DFT results

## Ni2Cu4Al9 (P-3m1)
LAK results
remark: doubtful: it includes the strain energy of another functional's geometry
formation enthalpy: -0.31 eV/atom

## Zr3CN2 (P-6m2)
DFT-LDA results
remark: doubtful: it includes the strain energy of another functional's geometry
formation enthalpy: -1.66 eV/atom

## SnPtSSe3 (Cm)
RPA@r2SCAN results
formation enthalpy: -0.47 eV/atom

## CdSnAs2 (Ama2)
MACE-MPA-0 (machine-learned potential) results
formation enthalpy: -0.11 eV/atom
experimental value: CdSnAs2 (I-42d): formation enthalpy = -60.7 kJ/mol

## InB3N2As2 (Pmm2)
rev-vdW-DF2 results
formation enthalpy: 0.35 eV/atom

## Mn4Rh4Ir3RuSi4 (P-43m)
hybrid DFT (HSE06) results
remark: doubtful: it includes the strain energy of another functional's geometry
formation enthalpy: -0.80 eV/atom

## Hf2AuAs4 (P-4m2)
hybrid DFT (HSE06) results
remark: doubtful: it includes the strain energy of another functional's geometry
formation enthalpy: -0.69 eV/atom

## LaBiO2 (R-3m)
DFT (PBEsol) results
formation enthalpy: -2.36 eV/atom

## ZnGeO3 (R32)
DFT (r2SCAN) results
formation enthalpy: -1.70 eV/atom

## Mn5Ga2Pb (I-4m2)
hybrid DFT (HSE06) results
remark: not the ground state
formation enthalpy: 0.03 eV/atom

## YCu (Cmcm)
r2SCAN+SOC results
formation enthalpy: -0.25 eV/atom
experimental value: YCu (Pm-3m): formation enthalpy = -39 kJ/mol

## C4H4N8 (P21/c)
PBEsol+D3(BJ) results
remark: doubtful: it includes the strain energy of another functional's geometry
formation enthalpy: 0.23 eV/atom

## Sc8Ru2LiZn (I4/mmm)
PET-OMat-S (machine-learned potential) results
formation enthalpy: -0.23 eV/atom

## K4Mg2SnSi (Amm2)
PBEsol+D3(BJ) results
formation enthalpy: -0.12 eV/atom

## LaNi (P63/mmc)
DFT-LDA results
formation enthalpy: -0.26 eV/atom
experimental value: LaNi (CrB type, Cmcm): formation enthalpy = -49.6 kJ/mol, or -0.257 eV/atom

## TaSn2S6 (R-3)
DFT-LDA results
remark: doubtful: it includes the strain energy of another functional's geometry
formation enthalpy: -0.69 eV/atom